Calculations on ScSi2TaO8 in I-4 with DFT (PBEsol) yield a mean atomic volume of 9.3 Å³/atom.

Calculations on MgTl2SnS4 in I-42m with AK13 yield a direction-averaged hole mass mh (harmonic mean) of 0.891 mₑ.

With PET-MAD-S 1.6 (machine-learned potential), we obtain for LaCO3F in P-62m ([0001]–[11-20] shear strain: +2.4%) an energy difference ΔE with respect to the unstrained lattice of 0.745 meV atom⁻¹ and a τ of 0.833 GPa.

With r2SCAN meta-GGA, we obtain for B2 ZnMn (remark: without LO-TO splitting) a highest-frequency Γ mode without LO–TO splitting of 218 cm^-1.

With r²SCAN+D3(BJ)-ATM, we obtain for Al4SiC4 in P63mc (+1.5% uniaxial strain along [11-20]) a computed minimum direct energy gap of 2.128 eV. Experimentally, unstrained Al4SiC4 (hexagonal wurtzite-type Al4SiC4, P63mc) has a smallest direct gap of 3.2 eV (phase modulated spectroscopic ellipsometry).

With r2SCAN meta-GGA, we obtain for Ni2Pt2Al in C2/m a DOS within ~0.2 eV of EF of 1.116 states/eV per atom, a Voigt–Reuss–Hill shear modulus of 68.64 GPa, a Young's modulus E in the Hill approximation of 186.8 GPa, a VRH Poisson's ratio of 0.361, a longitudinal wave velocity of the polycrystalline aggregate of 4.807 km/s and an aggregate shear-wave velocity VS of 2.242 km/s.

Calculations on NiPdZn2As2 in P-4m2 with r2SCAN meta-GGA (remark: without LO-TO splitting) yield a highest-frequency Γ mode without LO–TO splitting of 234 cm^-1.

With rVV10, we obtain for GeSe in R-3m a mean atomic volume of 25.2 Å³/atom. Measurements on GeSe (Pnma) find a volume of 22.91 Å³/atom (diffraction).

With PET-OMat-S (machine-learned potential), we obtain for Sc2AuIn in P4/mmm (at 0.5 GPa) a min. optical phonon freq. at Γ (imag. as negative) of 67.67 cm^-1.

With BEEF-vdW, we obtain for Zn6S5Se in C2/m a formation energy from the elements of -0.52 eV/atom.

Calculations on ZrTeHBr in R3m with rVV10 yield a bulk modulus B of 39 GPa.

Calculations on FeSi-type ruthenium monosilicide in P2_13 ((111) plane strained biaxially by -2%) with r2SCAN meta-GGA yield an a-axis length of 4.667 angstrom, a calculated density of 8.448 g/cm^3, an average nearest-neighbour interatomic distance of 2.368 angstrom, a smallest first-neighbour distance of silicon of 2.359 angstrom, a maximum first-shell bond length around silicon of 2.954 angstrom and a perpendicular strain ε⊥ along the (111) normal of 1.293 %. Experimentally, unstrained RuSi (FeSi type, P213) has a = 4.703 Å. Experimentally, unstrained RuSi (cubic, T^4, P213) has a density of 8.3 g/cm³.

With DFT (PBEsol), we obtain for HgCd2S2Se in R3m a mean atomic volume of 26.0 Å³/atom.

Calculations on LuIn2GaO6 in P-6m2 with PET-OMat-S (machine-learned potential) (remark: without LO-TO splitting) yield a highest-frequency Γ mode without LO–TO splitting of 657 cm^-1.

Calculations on Mo5Al in P2/m with HSE06 hybrid DFT yield a computed bandgap energy of 0.00 eV.

Calculations on ScAlN2 in P4/mmm (at 6 GPa) with PBEsol on HSE06 bands + SOC (remark: doubtful: the result may have an error that comes from the set-up or the analysis) yield an electron mobility averaged over all directions at room temperature of 575.3 cm2/V·s, a μn (⊥ c, T = 300 K) of 825.0 cm2/V·s and a 300 K electron mobility along the crystallographic c-axis of 75.86 cm2/V·s.

Calculations on TiPt2S3Se3 in Cm ((001) plane strained biaxially by -0.75%) with r²SCAN+D3(BJ) yield a maximum first-shell bond length around sulfur of 2.513 angstrom and a perpendicular strain ε⊥ along the (001) normal of 0.811 %.

With r2SCAN meta-GGA, we obtain for LaAgPt2In2 in Cccm a min. optical phonon freq. at Γ (imag. as negative) of -59.42 cm^-1.

With DFT (PBEsol), we obtain for ordered In0.75Al0.25As0.5Sb0.5 in Cmm2 (under uniaxial strain of +1% in the [010] direction, other dimensions fixed) a min. optical phonon freq. at Γ (imag. as negative) of 41.72 cm^-1.

With rMGGAC, we obtain for Be4Te3O in P-43m an effective mass of electrons of 0.41 mₑ.

Calculations on scheelite-type hafnium silicate in I4_1/a with DFT (PBEsol) yield a computed bandgap energy of 4.87 eV. In experiments on HfSiO4 (amorphous), the band gap is 6.0 eV.

With HSE06 hybrid DFT, we obtain for NaSrSCl in R3m an effective mass of electrons of 0.36 mₑ.

Calculations on TaNb3Mo4 in Pmmm with HSE06 hybrid DFT yield a bulk modulus B of 239 GPa.

Calculations on TiNbMo6 in P4/mmm with LDA (VWN) yield a DOS within ~0.2 eV of EF of 0.611 states/eV per atom.